DFT results

PBEsol+SOC run on Fe3Al in I4/mmm, (100) surface, 4.0 Å film finished: work function = 4.74 eV
r2SCAN run on NaCdAs in F-43m, Hg substituting for Cd, 25% Hg finished: length of lattice vector a = 6.557 Å, mean dopant-site bond length (CN = 4) = 2.858 Å, ΔV_atom/V_atom = 0.293 %
PBEsol run on CeCu₂LiP₂ in P3̄m1, (112̄0) slab, 5.9 Å thick (remark: doubtful) finished: average DOS within approximately ±0.2 eV of the Fermi level = 1.464 states/eV per atom
HSE06 run on OY₃Zr in Pm3̄m, neutral Yᵢ, 40-atom supercell, elemental reference states (remark: doubtful: it includes the strain energy of another functional's geometry) finished: formation energy = 3.76 eV
SCAN+rVV10 run on CCl₄Lu₄Si in P2/m finished: E_form = -1.72 eV atom⁻¹
r2SCAN run on LaAuO in P4/nmm, Ni substituting for Au, 1 in 16 finished: length of lattice vector a = 4.052 Å, cell length c = 7.554 Å, mean dopant-site bond length (CN = 9) = 3.207 Å, ΔV_atom/V_atom = -0.019 %
LDA run on CuGeSiP3, (010) film, about 8 Å thick (on the ordered crystal's own axes), with As for the outermost P (remark: doubtful: so small a gap may close between the k-points) finished: computed E_gap = 0.02 eV
HSE06 run on Ag₂Br₄Pb in C2/m finished: computed E_gap = 3.51 eV
r2SCAN run on silver tetracyanoborate in P4̄3m, Cu_Ag, 1 in every 4 substituted finished: computed widest band gap in the vicinity of the Fermi level = 3.602 eV, computed HOMO-LUMO energy gap ΔEHL = 3.602 eV
PBEsol run on C₄LiN₄Na₃ in Pm finished: mixing enthalpy with respect to Pnma LiCN and Pnma NaCN = 6.317 meV per atom
TPSS run on Ga₃Mg₂Ru in R3̄m, neutral V_Mg, 24-atom simulation cell finished: average DOS within approximately ±0.4 eV of the Fermi level = 0.413 states/eV per atom
PBEsol+SOC run on GdMn₂Si₂ in I4/mmm finished: magnetic moment per atom = 2.06 Bohr magnetons per atom; vs experimental value: saturation moment per atom = 0.9 μB (tetragonal ThCr2Si2-type, 5 K, vibrating sample magnetometry)